formula & space group & system & theory & average volume per atom [Å3/atom] & experiment \\
\hline
Lu$_2$Mn$_3$Ni$_{14}$ & R$\bar{3}$m & - & r2SCAN meta-GGA & 12.6 & - \\
CeSeSI$_2$ & C2/m & - & r2SCAN+rVV10 & 35.5 & - \\
chalcopyrite InGaAs$_2$ & - & - & r2SCAN+rVV10 & 25.1 & - \\
Ag2ZrS3 & P31m & - & HSEsol & 20.9 & - \\
YGaSi & I$\bar{4}$m2 & - & r2SCAN meta-GGA & 19.7 & - \\
Ca2Fe2RuO8 & C2 & - & r2SCAN meta-GGA & 12.0 & - \\
CsBi$_2$F$_7$ & Cc & no spin & r2SCAN meta-GGA & 18.0 & - \\
Na$_2$ZrGe$_2$O$_7$ & C2/c & - & r2SCAN meta-GGA & 12.9 & - \\
PdBr$_4$ & Cmmm & - & rev-vdW-DF2 & 26.1 & - \\
Cs2RbScBr6 & Fm-3m & - & r2SCAN+rVV10 & 38.9 & - \\
Zr3Pt4 & R-3 & - & r2SCAN meta-GGA & 18.2 & - \\
Mo$_2$IrB$_2$ & Pnnm & - & r2SCAN meta-GGA & 11.2 & volume 11.20 Å³/atom (diffraction) \\
aragonite-type lanthanum borate & - & - & r2SCAN meta-GGA & 12.4 & volume 12.52 Å³/atom (diffraction) \\
AlPS$_4$ (aluminum thiophosphate) & P222 & - & r2SCAN meta-GGA & 27.4 & volume 23.99 Å³/atom (diffraction) \\
Sr$_2$FeCrO$_6$ & P1 & - & r2SCAN+U & 11.6 & - \\
BaMnCrF$_7$ & Imma & - & DFT (PBE) & 17.0 & - \\